Simulation summary

compound & space group & case & method & remark & result & experiment \\
\hline
ordered Hf0.5Ti0.5N & Pmmn, #59 & -1.5% biaxial strain parallel to (001) & PBE & - & unit-cell edge length a 3.078 Å; cell length b 4.348 Å; unit-cell parameter c 6.288 Å; density ρ 10.04 g/cc; average distance from each atom to its closest neighbor 2.150 Å; shortest bond length from Hf to its first coordination sphere 2.175 Å & - \\
alpha-Zr & P63/mmc, #194 & uniaxial strain ε = +2% along [11-20] & PBE & - & electronic DOS in a window of about ±0.2 eV centered on the Fermi energy 1.045 states/eV per atom; avg. Fermi velocity vF 3.210 10⁵ m/s; E(ε) − E(0) 2.630 meV per atom; axial stress under uniaxial loading (tensile positive) 1.803 GPa & - \\
Lu2Ru3Si5 & Ibam & - & PBE & without LO-TO splitting & highest Γ-point phonon frequency 459 cm⁻¹ & - \\
NiTi2S2Se2 & Cm, #8 & uniaxial strain ε = -3% along [100] & PET-OMat-S (machine-learned potential) & - & volume 17.1 Å³ per atom & - \\
Bi & P4/nmm, #129 & at 1.5 gigapascals & optB88-vdW & doubtful & avg. Fermi velocity vF 13.09 10⁵ m/s & - \\
CSi5 & P3m1, #156 & - & MACE-MPA-0 (machine-learned potential) & - & E_f 0.25 eV atom⁻¹ & - \\
Tl2TeCl6 & Fm-3m, #225 & - & PET-MAD-S 1.6 (machine-learned potential) & - & volume 28.9 Å³ per atom & volume 28.68 Å³/atom (diffraction) \\
ordered Mg0.25Hg0.25Zn0.5S & P3m1, #156 & -2.4% biaxial strain parallel to (0001) & PBE & - & volume 21.8 Å³ per atom & - \\
ordered Zr0.5Ti0.5O2 & P21, #4 & - & r2SCAN & - & unit-cell edge length a 4.984 Å; cell length b 5.069 Å; unit-cell parameter c 5.158 Å; density ρ 5.242 g/cc; average distance from each atom to its closest neighbor 1.992 Å; β (conventional cell) 99.11 degrees & Zr0.5Ti0.5O2 (orthorhombic, Pbcn): density 5.06 g/cm³ \\
Tl2Zn3N2Te & P6/mmm, #191 & in the unit cell of Cs2Zn3N2Te & LDA & - & average distance from each atom to its closest neighbor 2.399 Å; average nearest-neighbor distance at the 14-coordinate Tl site 3.620 Å & - \\
SrTiO3 & R3m, #160 & - & LDA & doubtful & hole conductivity effective mass (directional harmonic mean) 1.126 mₑ & - \\
TiCoGe & P-62m, #189 & +2.4% biaxial strain parallel to (11-20) & PET-OMat-S (machine-learned potential) & - & E(ε) − E(0) 12.21 meV per atom; mean in-plane stress σ∥ (positive = tensile) 5.699 GPa & - \\
ZrTiSe2Te2 & P2/m & -2.4% biaxial strain in the (001) plane & PBEsol & - & electronic DOS in a window of about ±0.2 eV centered on the Fermi energy 0.311 states/eV per atom & - \\
Hf3Nb2C5 & R-3m, #166 & at 10 gigapascals & r2SCAN & - & theoretical energy gap 0.00 eV & - \\
TlGaF4 & I-4m2, #119 & - & PBE & - & average ε∞ 2.448; directionally averaged long-wavelength refractive index 1.565; refractive index difference ne − no 0.022; lowest zone-center optical phonon frequency (negative if imaginary) -59.56 cm⁻¹ & - \\
Ag5CuSn2 & Pm & -1% uniaxial strain along [001] & PBEsol & - & volume 17.4 Å³ per atom & - \\